First-principles data

Calculations on ordered CGe<sub>0.5</sub>Si<sub>3.5</sub> in Imm2 with DFT-PBEsol yield an average volume per atom of 16.0 Å³/atom.
With r2SCAN+D3(BJ), we obtain for Ba<sub>2</sub>H<sub>2</sub>Se in I4/mmm an average volume per atom of 23.9 Å³/atom.
Measurements on unstrained SrO2 (I4/mmm) find a volume of 13.76 Å³/atom (diffraction). With DFT-r2SCAN, we obtain for SrO2 in Cmcm (-1% biaxial strain in the (001) plane) an average volume per atom of 17.1 Å³/atom.
Calculations on BaFNaS in P4/nmm with MACE-MPA-0 (machine-learned potential) yield an average volume per atom of 23.3 Å³/atom.
With rVV10, we obtain for O<sub>4</sub>Ru in I-42m an average volume per atom of 15.2 Å³/atom.
With AM05, we obtain for TaNi in P4/nmm an average volume per atom of 14.0 Å³/atom.
In the lab, unstrained MnPd (P4/mmm) shows a volume of 14.84 Å³/atom (diffraction). With PET-OMat-S (machine-learned potential), we obtain for L10 MnPd in P4/mmm (+1% biaxial strain in the (001) plane) (remark: doubtful: it relaxed to a cell whose proportions differ from the given one's by over 8%) an average volume per atom of 15.2 Å³/atom.
With r2SCAN-L, we obtain for Ag<sub>2</sub>LaZn<sub>2</sub> in Fmmm an average volume per atom of 21.0 Å³/atom.
With r2SCAN-L, we obtain for AlCuIrNb in F-43m an average volume per atom of 14.7 Å³/atom.
With PET-OMat-S (machine-learned potential), we obtain for AlCo<sub>3</sub>Y<sub>2</sub> in R-3m an average volume per atom of 16.0 Å³/atom.
With DFT-PBEsol, we obtain for CuMn<sub>2</sub>O<sub>6</sub>Sn in R3 an average volume per atom of 10.3 Å³/atom.
Calculations on B<sub>2</sub>Cr<sub>3</sub>V in Fmm2 (under uniaxial strain of -0.8% in the [001] direction) with vdW-DF3-opt2 yield an average volume per atom of 9.5 Å³/atom.
Calculations on Zn2HgAsI3 in Pm (+1.6% biaxial strain in the (010) plane) with DFT-HSE06 yield an average volume per atom of 36.6 Å³/atom.
Experiment gives CoZrF6 (R-3) a volume of 15.07 Å³/atom (diffraction). Calculations on CoZrF6 in R-3 with DFT-r2SCAN yield an average volume per atom of 16.3 Å³/atom.
With rVV10, we obtain for MgBi2F12 in P-1 an average volume per atom of 13.9 Å³/atom.
With r2SCAN+D3(BJ)+SOC, we obtain for Ga<sub>3</sub>HfRh<sub>6</sub>Zr<sub>2</sub> in Immm an average volume per atom of 15.2 Å³/atom.
With optB88-vdW, we obtain for In<sub>2</sub>Rh in I4/mcm an average volume per atom of 20.8 Å³/atom.
With DFT-PBEsol, we obtain for La<sub>4</sub>NiPt<sub>3</sub>Si<sub>4</sub> in C2 (at 0.5 gigapascals) an average volume per atom of 21.0 Å³/atom.
As measured, O3SrTi (Pm-3m) has a volume of 11.85 Å³/atom (diffraction). Calculations on cubic perovskite O<sub>3</sub>SrTi with DFT-PBEsol yield an average volume per atom of 11.8 Å³/atom.
In the lab, unstrained GdScO3 (Pnma) shows a volume of 12.47 Å³/atom (diffraction). With DFT-PBEsol, we obtain for GdScO3 in Pnma (-3% uniaxial strain along [001]) an average volume per atom of 12.2 Å³/atom.
Calculations on CsN<sub>4</sub>RbV<sub>2</sub> in F-43m (under uniaxial strain of +1% in the [110] direction) with DFT (LDA) yield an average volume per atom of 17.3 Å³/atom.
With DFT-r2SCAN, we obtain for HfMo2N in Cmmm an average volume per atom of 14.5 Å³/atom.
With PET-MAD-S 1.6 (machine-learned potential), we obtain for F<sub>3</sub>KLi<sub>2</sub> in Immm ((010) plane strained biaxially by -0.8%) an average volume per atom of 11.3 Å³/atom.
Calculations on O<sub>4</sub>PtRu in Cmmm (at 2 gigapascals) with DFT-HSE06 yield an average volume per atom of 10.4 Å³/atom.
Calculations on VTiCN in P2/m with HISS yield an average volume per atom of 8.9 Å³/atom.
With DFT-PBEsol, we obtain for Cd<sub>2</sub>NbRh<sub>3</sub> in P4/mmm an average volume per atom of 15.9 Å³/atom.
With DFT-r2SCAN, we obtain for Pb<sub>6</sub>S<sub>5</sub>Se in C2/m an average volume per atom of 27.1 Å³/atom.
Measurements on unstrained CaO6Sb2 (P-31m) find a volume of 13.27 Å³/atom (294 K, diffraction). Calculations on PbSb2O6-type CaO<sub>6</sub>Sb<sub>2</sub> in P-31m ((0001) plane strained biaxially by -1.5%) with PET-OMat-S+D3(BJ) (machine-learned potential) yield an average volume per atom of 13.3 Å³/atom.
Calculations on MgZn4Se2STe2 in Cm with HISS+SOC yield an average volume per atom of 24.9 Å³/atom.
With DFT-PBEsol, we obtain for Br<sub>2</sub>IRb in R-3m an average volume per atom of 53.1 Å³/atom.
Calculations on HfSe<sub>6</sub>SnZr in P312 ((0001) plane strained biaxially by -0.5%) with rVV10 yield an average volume per atom of 26.3 Å³/atom.
With r2SCAN+rVV10, we obtain for Fe<sub>2</sub>Ti<sub>3</sub>Zn in P4/mmm (at 5 gigapascals) an average volume per atom of 13.0 Å³/atom.